First-principles data

- Gd3KNa2S6 (gadolinium potassium sodium sulfide) in C2/m: DFT-r2SCAN enthalpy of formation -2.12 eV per atom
- Pt3B2 (platinum boride) in R-3c: DFT-r2SCAN ρ_ph(300 K) in the ab plane 11.06 μΩ-cm, phonon-limited electrical resistivity ρ_c at 300 K 7.978 μΩ-cm, total EPC strength λ 0.221, electronic mean free path ℓ at 300 K 20.34 nm
- AuIn2 intermetallic in I4/mcm: DFT-PBEsol room-temperature resistivity 14.1 μΩ-cm [experiment: AuIn2 (Fm-3m): resistivity 6.3 μΩ cm (273 K)]
- HfZrTiSe6 (hafnium zirconium titanium selenide) in P312: BEEF-vdW average volume per atom 26.6 Å³/atom
- Ca2Cd2GeSi in Imma: PET-OMat-S (machine-learned potential) G_H 28.40 GPa, modulus of elasticity (Hill average) 71.07 GPa, maximum phonon frequency at Γ (simulation cell) 225.4 cm-1, CaCdGe–CaCdSi mixing energy (P4/nmm endmembers as reference) 1.698 meV/atom, ν_VRH 0.252, longitudinal sound velocity v_l (polycrystalline) 4.274 km s⁻¹
- Mo4SnGeC2 in P-6m2: DFT-r2SCAN D(E) averaged from about 0.2 eV below to about 0.2 eV above E_F 0.553 states/eV per atom
- orthorhombic NiGe in Pnma: DFT-HSE06 average volume per atom 13.2 Å³/atom [experiment: volume 13.40 Å³/atom (diffraction)]
- K2AlF5 (potassium aluminum fluoride) in P4/mmm: DFT-HSE06 calculated lowest direct band-gap energy E_dir 8.559 eV
- TaPd intermetallic in P4/nmm, [100] axis strained uniaxially by +1.6%: DFT-PBEsol average volume per atom 16.1 Å³/atom
- C2HfN2Zr3 in Cmmm: DFT-r2SCAN room-temperature resistivity 14.0 μΩ-cm
- CSi in P6_3/mmc: RPA@r2SCAN E − E(P63mc) 867.0 meV/atom
- Cd2MgS2Se in Imm2: DFT-HSE06 calculated bandgap 2.59 eV
- IrSbAs in P21/c: DFT-HSE06 calculated lowest direct band-gap energy E_dir 1.338 eV
- TiNiGa intermetallic in P-62m, under biaxial strain of -1% in the (10-10) plane: MACE-MPA-0 (machine-learned potential) average volume per atom 13.8 Å³/atom [experiment: unstrained TiNiGa (P-62m): volume 14.08 Å³/atom (diffraction)]
- SnWMoS6 (tin tungsten molybdenum sulfide) in Cm, [010] axis strained uniaxially by -1%: HSE06+D3(BJ) calculated bandgap 0.91 eV
- AlB4N5 in I-4m2: DFT-r2SCAN minimum optical phonon frequency ω_min at the Γ point (imaginary modes negative) 256.9 cm-1, mean phonon thermal conductivity κ_ph at a temperature of 300 K 238.4 W m-1 K-1, κ_L perpendicular to c at 300 K 291.7 W m-1 K-1, directionally averaged lattice thermal conductivity at 300 K without isotope scattering 279.3 W m-1 K-1
- ScPt2In intermetallic in P4/mmm: r2SCAN+SOC D(E) averaged from about 0.2 eV below to about 0.2 eV above E_F 0.418 states/eV per atom
- InGaAl2N4 (indium gallium aluminum nitride) in C2/m: DFT-PBEsol calculated lowest direct band-gap energy E_dir 2.113 eV
- BaCa2Sb2 (barium calcium antimonide) in P-3m1: DFT-PBEsol enthalpy of formation -1.06 eV per atom
- gamma'-MoC in P63/mmc: DFT-PBEsol average volume per atom 10.2 Å³/atom
- Hf2WAu in P4/mmm: DFT-HSE06 minimum optical phonon frequency ω_min at the Γ point (imaginary modes negative) 90.32 cm-1
- Br2CdFTl in P2_1/m: TASK calculated lowest direct band-gap energy E_dir 4.939 eV
- CsClF6 in R-3m: DFT-r2SCAN (remark: doubtful) hole conductivity effective mass (directional harmonic mean) 6.729 m_e
- Pb3Se2SnTe2 in Fmm2: PET-OMat-S (machine-learned potential) average volume per atom 33.0 Å³/atom